We ran PBEsol on RhPtAl2 (C2/m) and found that its ρ is 10.26 g/cm³, its mean nearest-neighbor separation is 2.579 Å, its unit-cell edge length a is 8.120 Å, its cell length b is 2.892 Å, its unit-cell parameter c is 4.959 Å and its β angle of the conventional unit cell is 101.9 degrees.

We ran PBEsol on PtIr (R-3m) and found that its ρ is 22.12 g/cm³, its mean nearest-neighbor separation is 2.729 Å, its unit-cell edge length a is 2.750 Å, its unit-cell parameter c is 13.31 Å and its mean distance d<sub>avg</sub> of the 12 nearest atoms from the Ir site is 2.739 Å.

When Ba2TiSnO6 (Fm-3m) (+2.25% biaxial strain in the (110) plane) is calculated with PBE, the ρ is 6.277 g/cm³, the mean nearest-neighbor separation is 2.194 Å, the shortest Ti–neighbor distance in the first coordination shell is 2.003 Å, the longest Ti–X distance (X = first-shell neighbor) is 2.044 Å and the strain along the (110) plane normal is -1.307 %.

We ran PBEsol on CuNiCo<sub>2</sub> (Cm) and found that its ρ is 9.328 g/cm³, its mean nearest-neighbor separation is 2.435 Å, its unit-cell edge length a is 8.181 Å, its cell length b is 2.452 Å, its unit-cell parameter c is 4.322 Å and its β angle of the conventional unit cell is 99.61 degrees.

We ran PBEsol on Ge<sub>2</sub>V<sub>2</sub>Te<sub>5</sub> (P-3m1) and found that its ρ is 6.587 g/cm³, its mean nearest-neighbor separation is 2.792 Å, its unit-cell edge length a is 3.974 Å, its unit-cell parameter c is 16.32 Å and its mean distance d<sub>avg</sub> of the 6 nearest atoms from the V site is 2.769 Å.

When In<sub>4</sub>SrBaSb<sub>4</sub> (P-3m1) is calculated with PBE, the ρ is 5.399 g/cm³, the mean nearest-neighbor separation is 3.007 Å, the unit-cell edge length a is 4.647 Å, the unit-cell parameter c is 19.26 Å and the mean distance d<sub>avg</sub> of the 3 nearest atoms from the Sb site is 2.938 Å.

We ran PBEsol on Mn2OSe (R-3m) and found that its ρ is 6.423 g/cm³, its mean nearest-neighbor separation is 2.287 Å, its unit-cell edge length a is 3.301 Å, its unit-cell parameter c is 16.84 Å and its mean distance d<sub>avg</sub> of the 3 nearest atoms from the Mn site is 2.193 Å.

When w-BN (P6<sub>3</sub>mc) is calculated with PBEsol, the ρ is 3.501 g/cm³, the mean nearest-neighbor separation is 1.560 Å, the unit-cell edge length a is 2.542 Å, the unit-cell parameter c is 4.205 Å and the mean distance d<sub>avg</sub> of the 4 nearest atoms from the B site is 1.564 Å. Experimentally, BN (P63mc) has a density of 3.48 g/cm³ (wurtzite, 300 K) and a = 2.55, c = 4.213 Å (w-BN, 298 K, X-ray structural analysis).

We ran PBEsol on TaAlO<sub>4</sub> (C2/c) and found that its ρ is 7.991 g/cm³, its mean nearest-neighbor separation is 1.847 Å, its unit-cell edge length a is 6.358 Å, its cell length b is 10.01 Å, its unit-cell parameter c is 4.712 Å and its β angle of the conventional unit cell is 131.1 degrees. In experiments on TaAlO4 (alumotantite, Pbcn), the density is 7.47 g/cm³.

We ran PBE on ScBiAl2O6 (R3) and found that its ρ is 6.251 g/cm³, its mean nearest-neighbor separation is 1.972 Å, its unit-cell edge length a is 5.273 Å, its unit-cell parameter c is 13.37 Å and its mean distance d<sub>avg</sub> of the 3 nearest atoms from the Al site is 1.901 Å.

When Pb<sub>2</sub>SeCTe<sub>5</sub> (P3m1) is calculated with rVV10, the ρ is 6.977 g/cm³, the mean nearest-neighbor separation is 2.936 Å, the unit-cell edge length a is 4.230 Å, the unit-cell parameter c is 17.56 Å and the average first-shell bond length around the Pb site is 3.227 Å.

When CuTe (F-43m) is calculated with PBEsol, the ρ is 6.533 g/cm³, the mean nearest-neighbor separation is 2.508 Å, the unit-cell edge length a is 5.792 Å and the mean distance d<sub>avg</sub> of the 4 nearest atoms from the Te site is 2.508 Å. Experimentally, CuTe (vulcanite, Pmmn) has a density of 7.1 g/cm³ (calculated from X-ray cell).

When Sb2Te3 (C2/c) is calculated with PBE+D3(BJ), the ρ is 6.990 g/cm³, the mean nearest-neighbor separation is 2.967 Å, the unit-cell edge length a is 9.841 Å, the cell length b is 8.247 Å, the unit-cell parameter c is 7.595 Å and the β angle of the conventional unit cell is 105.1 degrees. In the lab, Sb2Te3 (R-3m) shows a density of 6.49 g/cm³.

We ran PBE on Pb<sub>2</sub>SnSeTe<sub>2</sub> (Imm2) and found that its ρ is 7.171 g/cm³, its mean nearest-neighbor separation is 3.037 Å, its unit-cell edge length a is 4.527 Å, its cell length b is 13.57 Å, its unit-cell parameter c is 6.541 Å and its mean distance d<sub>avg</sub> of the 6 nearest atoms from the Pb site is 3.227 Å.

When B2 TiRu (Pm-3m) is calculated with PBE, the ρ is 8.452 g/cm³, the mean nearest-neighbor separation is 2.669 Å, the unit-cell edge length a is 3.082 Å and the mean distance d<sub>avg</sub> of the 8 nearest atoms from the Ti site is 2.669 Å. Experimentally, it has a = 3.06 Å.

When GaScY<sub>2</sub>O<sub>6</sub> (R3) is calculated with r2SCAN, the ρ is 5.131 g/cm³, the mean nearest-neighbor separation is 2.079 Å, the unit-cell edge length a is 5.501 Å, the unit-cell parameter c is 14.39 Å and the mean distance d<sub>avg</sub> of the 6 nearest atoms from the Sc site is 2.157 Å.

When Mo<sub>3</sub>SiO<sub>4</sub> (Imm2) is calculated with PBEsol, the ρ is 7.252 g/cm³, the mean nearest-neighbor separation is 2.150 Å, the unit-cell edge length a is 2.691 Å, the cell length b is 13.54 Å, the unit-cell parameter c is 4.775 Å and the average first-shell bond length around the Mo site is 2.154 Å.

We ran r2SCAN on HfZrS4 (Cmmm) and found that its ρ is 4.816 g/cm³, its mean nearest-neighbor separation is 2.519 Å, its unit-cell edge length a is 8.587 Å, its cell length b is 8.594 Å, its unit-cell parameter c is 3.719 Å and its mean distance d<sub>avg</sub> of the 3 nearest atoms from the S site is 2.545 Å.

We ran PBEsol on perovskite SrTaNO2 (I4/mcm) and found that its ρ is 8.175 g/cm³, its mean nearest-neighbor separation is 2.135 Å, its unit-cell edge length a is 5.585 Å, its unit-cell parameter c is 8.193 Å and its d<sub>min</sub>(Ta–any atom) is 2.017 Å. When it is measured, a = 5.702, c = 8.054 Å (tetragonal perovskite).

When MnCdSe<sub>2</sub> (R3m) is calculated with PBE (remark: not the ground state), the ρ is 4.869 g/cm³, the mean nearest-neighbor separation is 2.581 Å, the unit-cell edge length a is 4.294 Å, the unit-cell parameter c is 20.85 Å and the mean distance d<sub>avg</sub> of the 4 nearest atoms from the Se site is 2.624 Å.

When ZrNb5N6 (C2/m) is calculated with PBE, the ρ is 8.028 g/cm³, the mean nearest-neighbor separation is 2.185 Å, the unit-cell edge length a is 5.516 Å, the cell length b is 9.315 Å, the unit-cell parameter c is 5.426 Å and the β angle of the conventional unit cell is 108.3 degrees.

We ran rVV10 on SnGeSbGaSe<sub>5</sub> (P3m1) and found that its ρ is 5.586 g/cm³, its mean nearest-neighbor separation is 2.820 Å, its unit-cell edge length a is 4.062 Å, its unit-cell parameter c is 16.18 Å and its average first-shell bond length around the Se site is 2.894 Å.

When ZrMg<sub>2</sub>GeN<sub>4</sub> (Cm) is calculated with PBEsol, the ρ is 3.662 g/cm³, the mean nearest-neighbor separation is 1.913 Å, the unit-cell edge length a is 9.472 Å, the cell length b is 5.697 Å, the unit-cell parameter c is 5.470 Å and the β angle of the conventional unit cell is 124.4 degrees.

When IrNi2Cu2 (R-3m) is calculated with PBEsol, the ρ is 12.34 g/cm³, the mean nearest-neighbor separation is 2.497 Å, the unit-cell edge length a is 2.588 Å, the unit-cell parameter c is 30.38 Å and the mean distance d<sub>avg</sub> of the 12 nearest atoms from the Ir site is 2.569 Å.

When ZnF<sub>2</sub> (Fm-3m) is calculated with r2SCAN, the ρ is 5.515 g/cm³, the mean nearest-neighbor separation is 2.162 Å, the unit-cell edge length a is 4.993 Å and the d<sub>min</sub>(Zn–any atom) is 2.162 Å. When ZnF2 (tetragonal, P42/mnm) is measured, the density is 4.95 g/cm³.

We ran LDA on zinc-blende CdTe and found that its ρ is 6.057 g/cm³, its mean nearest-neighbor separation is 2.775 Å, its unit-cell edge length a is 6.409 Å and its mean distance d<sub>avg</sub> of the 4 nearest atoms from the Cd site is 2.775 Å. In experiments on it, the density is 5.85 g/cm³ (polycrystal, hot-pressed) and a = 6.482 Å (zinc blende).

We ran r2SCAN on AgInO (P4<sub>2</sub>22) and found that its ρ is 6.485 g/cm³, its mean nearest-neighbor separation is 2.127 Å, its unit-cell edge length a is 7.077 Å, its unit-cell parameter c is 4.882 Å and its mean distance d<sub>avg</sub> of the 2 nearest atoms from the Ag site is 2.063 Å.

We ran PBEsol on Sb<sub>2</sub>AlP<sub>3</sub> (P-6m2) and found that its ρ is 4.107 g/cm³, its mean nearest-neighbor separation is 2.562 Å, its unit-cell edge length a is 4.481 Å, its unit-cell parameter c is 8.452 Å and its mean distance d<sub>avg</sub> of the 5 nearest atoms from the Al site is 2.565 Å.

We ran rev-vdW-DF2 on PbZnSe2 (P-6m2) and found that its ρ is 5.781 g/cm³, its mean nearest-neighbor separation is 2.591 Å, its unit-cell edge length a is 4.048 Å, its unit-cell parameter c is 17.43 Å and its mean distance d<sub>avg</sub> of the 3 nearest atoms from the Se site is 2.596 Å.

When GaB5N5As (P3m1) is calculated with r2SCAN+rVV10, the ρ is 3.929 g/cm³, the mean nearest-neighbor separation is 1.679 Å, the unit-cell edge length a is 2.606 Å, the unit-cell parameter c is 19.31 Å and the mean distance d<sub>avg</sub> of the 3 nearest atoms from the As site is 2.271 Å.

We ran PBEsol on AlInSc<sub>2</sub>N<sub>4</sub> (R3m) (20% unlike-species pairs, R3m ordering) and found that its ρ is 5.515 g/cm³ and its mean nearest-neighbor separation is 2.186 Å.

When HfSnGe2O8 (I-4m2) is calculated with PBE, the ρ is 6.580 g/cm³, the mean nearest-neighbor separation is 1.837 Å, the unit-cell edge length a is 6.720 Å, the unit-cell parameter c is 6.375 Å and the mean distance d<sub>avg</sub> of the 8 nearest atoms from the Sn site is 2.227 Å.